| Crystal | Space group | experiment | Method | Remark | Cell volume per atom [A^3/atom] |
|---|---|---|---|---|---|
| SnGe4SSe4 | Cm | - | PET-OMat-S (machine-learned potential) | - | 24.3 |
| orthorhombic TiW<sub>2</sub>NbO<sub>8</sub> | Imm2, No. 44 | - | MACE-MPA-0 (machine-learned potential) | doubtful: it relaxed to a cell whose proportions differ from the given one's by over 8% | 12.0 |
| tetragonal Ba<sub>2</sub>GeO<sub>4</sub> | I4/mmm, No. 139 | - | hybrid DFT (HSE06) | - | 14.8 |
| orthorhombic TaV<sub>2</sub>Ni<sub>6</sub>Zn<sub>3</sub> | Cmmm, No. 65 | - | DFT (r2SCAN) | - | 12.0 |
| orthorhombic Cd<sub>3</sub>Mg<sub>2</sub>S<sub>4</sub>Se | Imm2, No. 44 | - | DFT (PBEsol) | - | 19.5 |
| orthorhombic LiCuZnHfS<sub>4</sub> | P222, No. 16 | - | SevenNet-0 (machine-learned potential) | - | 20.9 |
| monoclinic TiVO<sub>4</sub> | P2<sub>1</sub>/m, No. 11 | - | MACE-MPA-0+D3(BJ) (machine-learned potential) | - | 16.4 |
| tetragonal YPd<sub>2</sub>Sn<sub>2</sub> | P4/nmm, No. 129 | - | SG4 | - | 21.1 |
| MgAl2GeN4 | I-42m | - | DFT (r2SCAN) | - | 11.0 |
| 1T-NbS2 | P-3m1 | - | DFT-LDA | - | 17.8 |
| tetragonal PdAu<sub>4</sub>Ag<sub>3</sub> | I4/mmm, No. 139 | - | PET-OMat-S (machine-learned potential) | - | 17.5 |
| corundum-type V<sub>2</sub>O<sub>3</sub> | - | volume = 9.88 Å³/atom (diffraction) | r²SCAN+D3(BJ) | - | 9.9 |
| monoclinic PdAuAg<sub>4</sub> | C2/m, No. 12 | - | DFT (r2SCAN) | - | 16.9 |
| monoclinic Sr<sub>3</sub>Pt<sub>4</sub>Ge<sub>2</sub> | C2/m, No. 12 | - | DFT (PBEsol) | - | 22.8 |
| orthorhombic Ti<sub>4</sub>Ru<sub>2</sub>Fe<sub>4</sub>Ir<sub>2</sub>Zn<sub>3</sub>Ga | Fmm2, No. 42 | - | MACE-MPA-0 (machine-learned potential) | - | 13.6 |
| orthorhombic YIrZn | Cmcm, No. 63 | - | DFT (PBEsol) | - | 18.4 |
| monoclinic InSe<sub>2</sub> | C2/m, No. 12 | - | MACE-MPA-0+D3(BJ) (machine-learned potential) | - | 26.0 |
| rhombohedral Sc<sub>2</sub>Te<sub>3</sub> | R-3, No. 148 | Sc2Te3 (Fddd): volume = 29.41 Å³/atom (298 K, diffraction) | DFT (PBEsol) | - | 28.8 |
| monoclinic TiSn<sub>3</sub>S<sub>2</sub>Se<sub>6</sub> | Cm, No. 8 | - | r²SCAN+D3(BJ) | - | 24.7 |
| orthorhombic CdTe | Pbca, No. 61 | CdTe (F-43m): volume = 34.01 Å³/atom (diffraction) | MACE-MPA-0 (machine-learned potential) | - | 38.6 |
| InPbClI2 | Cmcm | - | r²SCAN+rVV10 | - | 36.8 |
| Sc4BBi2 | I4/mmm | - | DFT (r2SCAN) | - | 22.9 |
| rhombohedral AuInBi | R-3m, No. 166 | - | PET-MAD-S 1.6 (machine-learned potential) | - | 25.9 |
| rhombohedral ZrV<sub>3</sub>C<sub>4</sub> | R-3m, No. 166 | - | PET-MAD-S 1.6 (machine-learned potential) | - | 10.0 |